| crystal | symmetry | system | functional | remark | result | measured |
|---|---|---|---|---|---|---|
| KPb2Cl5 | P21/c | - | PBE+D3 | it relaxed far from the starting structure; the highest polar mode's | TO phonon frequency at Γ 213 cm^-1 | - |
| BaSm2Ti4O12 | Pm | - | DFT (PBE) | - | ΔHf -3.20 eV atom⁻¹ | - |
| olivine-type lithium nickel phosphate | - | - | r2SCAN0 | - | cell volume per atom 9.6 Å³ per atom | volume 9.81 Å³/atom (diffraction) |
| La2MgTiO6 (lanthanum magnesium titanate) | P2_1/c | - | r2SCAN0 | - | cell volume per atom 12.0 Å³ per atom | volume 12.10 Å³/atom (diffraction) |
| TmAu3 | Pmmn | - | RPBE | - | lattice constant a 5.056 Å; lattice parameter b 6.212 Å; c-axis lattice parameter 5.171 Å | a = 5.068, b = 6.03, c = 4.93 Å (diffraction, on the paper's own axes) |
| KSi2P3 | C2/c | - | HSE06 hybrid DFT | - | ΔHf -0.41 eV atom⁻¹ | - |
| zinc-blende ZnS | - | - | PET-OMAD, harmonic, on a structure that the potential relaxed and DFT didn't | - | TO phonon frequency at Γ 278 cm^-1 | zone-centre TO phonon 273 cm⁻¹ (zincblende, k = 0) |
| chrysoberyl (beryllium aluminium oxide) | - | on the r2SCAN structure | RPA | - | ΔHf -3.33 eV atom⁻¹ | formation enthalpy -2301 kJ/mol, or -3.407 eV/atom (298 K, Kubaschewski's thermochemical tables) |
| KTP-type KTA | - | - | PBE+D3 | - | cell volume per atom 14.7 Å³ per atom | volume 14.56 Å³/atom (diffraction) |
| monoclinic lanthanum orthoniobate | - | - | RPBE | - | ΔHf -3.01 eV atom⁻¹ | - |
| TlBiS2 | R-3m | - | optB86b-vdW | - | lattice constant a 4.116 Å; c-axis lattice parameter 22.019 Å | a = 4.1, c = 21.9 Å (x-ray diffraction) |
| ε-iron monosilicide | P2_13 | - | r2SCAN meta-GGA | - | computed band gap 0.00 eV | band gap 0.07 eV (cubic B20, single crystal, 10 K, infrared reflectivity with Kramers-Kronig analysis) |
| σ-Ta2Al | P4_2/mnm | - | r2SCANh | - | ΔHf -0.34 eV atom⁻¹ | formation enthalpy -34.2 kJ/mol, or -0.118 eV/atom (298 K, Knudsen effusion mass spectrometry) |
| euclase (BeAlSiO4(OH)) | - | - | r2SCAN0 | - | cell volume per atom 8.5 Å³ per atom | volume 8.67 Å³/atom (diffraction) |
| orthorhombic silicon(IV) sulfide | - | - | BEEF-vdW, with its ensemble's spread | - | ΔHf -0.70 eV atom⁻¹ | formation enthalpy -250 kJ/mol (298 K, thermochemical tables) |
| TlTaS3 | Pnma | - | PBE0 | - | ΔHf -0.91 eV atom⁻¹ | - |
| ZrCl4 (zirconium chloride) | P2/c | - | PBE0 | - | computed band gap 5.87 eV | - |
| beta-gallium sesquioxide | - | - | HSE06 hybrid DFT | - | cell volume per atom 10.5 Å³ per atom | volume 10.44 Å³/atom (273 K, diffraction) |
| full-Heusler Co2TiSi | - | - | vdW-DF2 | - | cell volume per atom 12.6 Å³ per atom | - |
| HfAu | P4/nmm | - | r2SCAN, corrected for spin-orbit coupling | - | ΔHf -0.61 eV atom⁻¹ | - |
| PbVO3Cl | Pnma | - | r2SCAN meta-GGA | - | cell volume per atom 16.1 Å³ per atom | - |
| MoI2 (molybdenum(II) iodide) | Cmce | - | DFT-LDA | - | cell volume per atom 32.9 Å³ per atom | volume 34.64 Å³/atom (diffraction) |
| Ca2MgSi2O7 (dicalcium magnesium disilicate) | P-42_1m | - | HSE06 hybrid DFT | - | elastic modulus C33 158 GPa; elastic modulus C44 23.3 GPa; elastic modulus C66 63.8 GPa | C33 151 GPa (295 K, piezoelectric resonance), C44 30 GPa (295 K, piezoelectric resonance), C66 54 GPa (295 K, piezoelectric resonance) |
| B2 ruthenium monoaluminide | - | - | rev-vdW-DF2 | - | elastic modulus C33 327 GPa; elastic modulus C44 126 GPa; elastic modulus C66 126 GPa | - |